Simulation summary

When Pb₃Cd₃LaCe (space group P-4m2) (+1.2% biaxial strain in the (100) plane) is calculated with r2SCAN, the mean atomic volume is 27.5 Å³/atom. We ran r2SCAN-L on ordered Ba₀.₂₅Ca₀.₇₅O (space group Cmmm) and found that its calculated Eg is 2.93 eV. We ran HSE06 on rock-salt NpS (+1.6% biaxial strain in the (001) plane) (remark: doubtful: the cells may be in different spin or electronic states, so their differences needn't come from the stated change) and found that its mean atomic volume is 22.5 Å³/atom. When Ag₂Ta₅W (space group P-4m2) is calculated with HISS (remark: without LO-TO splitting), the ω_max(Γ) is 234 cm^-1. When PbBeMgSiAs₄ (space group C2) is calculated with r2SCAN, the mean atomic volume is 23.5 Å³/atom. We ran PBEsol on Sr₃Al₃Ge₂TaO₁₄ (space group P321) and found that its mean atomic volume is 13.0 Å³/atom. We ran r2SCAN on AlWTa₂ (space group P4/mmm) and found that its density of states N(E) averaged over approximately EF ± 0.2 eV is 0.492 states/eV per atom, its average electron speed at the Fermi level is 3.838 10⁵ m/s, its shear modulus (VRH average) is 94.27 GPa, its aggregate Young's modulus Y (VRH) is 245.8 GPa, its C11 is 291.0 GPa and its C12 is 179.4 GPa. When ordered Si₀.₅Sn₀.₅ (space group P3m1) is calculated with B3LYP (remark: doubtful: the result may have an error that comes from the set-up or the analysis), the median optical transition energy is 4.342 eV. We ran LDA on ordered Mg₀.₂₅Hg₀.₇₅S₀.₅Se₀.₅ (space group R3m) (+2% biaxial strain in the (0001) plane) and found that its calculated Eg is 0.00 eV. When PtSnMoTe₆ (space group Cm) is calculated with r2SCAN, the formation energy from the elements is -0.18 eV per atom. We ran PBEsol+D3 on BiBa₂Sb₃O₈ (space group Cm) and found that its calculated minimum direct energy gap is 3.066 eV. We ran LDA (VWN) on ZnSbP (space group R3m) (on the lattice of HgSbP) and found that its density of states N(E) averaged over approximately EF ± 0.2 eV is 0.379 states/eV per atom and its average electron speed at the Fermi level is 6.702 10⁵ m/s. We ran r2SCAN on ordered Mg₀.₄Hg₀.₆Te (space group I-4m2) and found that its formation energy from the elements is -0.53 eV per atom. When ZnFe₃ (space group R-3m) is calculated with PBEsol, the density of states N(E) averaged over approximately EF ± 0.2 eV is 1.079 states/eV per atom, the average electron speed at the Fermi level is 2.684 10⁵ m/s, the spin polarization ratio near the Fermi energy is 10.71 %, the maximum atom-resolved spin moment is 1.486 Bohr magnetons, the MAE (positive for easy axis) is -0.034 meV per atom and the magneto-crystalline anisotropy energy (MAE) per volume (positive values favour an easy axis) is -0.498 MJ/m³. We ran LDA on NiRb₂Cl₅ (space group I4mm) and found that its total magnetic moment per atom is 0.12 μB per atom. When CSe₂ (space group P4₂/mnm) is calculated with DD-RSH-CAM, the calculated Eg is 4.54 eV. We ran revTPSS on Cr₂Zr₃C₂N₃ (space group I4mm) and found that its total magnetic moment per atom is 0.53 μB per atom. When Al₄Ir₂Fe (space group I4/mmm) is calculated with WC, the density of states N(E) averaged over approximately EF ± 0.2 eV is 0.289 states/eV per atom. When Ni₃PtSi₂ (space group P-6m2) is calculated with MS0, the density of states N(E) averaged over approximately EF ± 0.2 eV is 0.520 states/eV per atom. When Pt₂SnS₃Se₃ (space group P3m1) (-2.4% biaxial strain in the (0001) plane) is calculated with r2SCAN+D3(BJ)-ATM, the electron effective mass is 0.50 m₀. When MnVB6 (space group Cm) is calculated with MACE-MPA-0 (machine-learned potential), the mean atomic volume is 7.5 Å³/atom. We ran RS-DDH on KBrF₂ (space group R-3m) and found that its calculated Eg is 6.89 eV. When Co₆MoTi (space group P-6m2) is calculated with PBEsol, the mean atomic volume is 11.1 Å³/atom. We ran r2SCAN on FeCuO3 (space group R-3) and found that its total magnetic moment per atom is 0.00 μB per atom. When Hf₃S₅Te (space group P31m) is calculated with vdW-DF-cx, the formation energy from the elements is -1.62 eV per atom. We ran LDA on Ga₂CuTe₄ (space group I-42m) (started as Fmm2) and found that its frequency of the lowest Γ-point optical mode (negative values denote imaginary frequencies) is 58.09 cm^-1. We ran rVV10 on C₂H₄N₂NiS₄ (space group P2₁/c) and found that its lattice constant a is 7.040 Å, its b is 12.71 Å, its lattice constant c is 10.90 Å, its ρ is 2.137 g/cm3, its average nearest-neighbor distance is 1.380 Å and its lattice angle β of the conventional cell is 129.2 degrees. As measured, it has a = 8.962, b = 9.825, c = 11.28 Å (on the paper's own axes). We ran MS0 on BaRhBiO6 (space group P-31c) and found that its maximum atom-resolved spin moment is 1.027 Bohr magnetons. When PtIrGe₂Si₂ (space group R-3m) (+1.2% biaxial strain in the (0001) plane) is calculated with TM, the calculated Eg is 0.00 eV. We ran vdW-DF-cx on GaMg (space group C2/m) (+1.6% uniaxial strain along [001], other dimensions held) and found that its calculated Eg is 0.00 eV. We ran r2SCAN+D3(BJ) on SnTiSSe₃ (space group Cm) (+2% biaxial strain in the (100) plane, other dimensions held) and found that its density of states N(E) averaged over approximately EF ± 0.2 eV is 0.234 states/eV per atom, its strain energy per atom is 6.529 meV per atom and its ⟨σ∥⟩ (tension positive) is 2.248 GPa. When Al₅CoTi₂ (space group P4/mmm) (at 3 GPa) is calculated with EAM (force field), the mean atomic volume is 15.6 Å³/atom.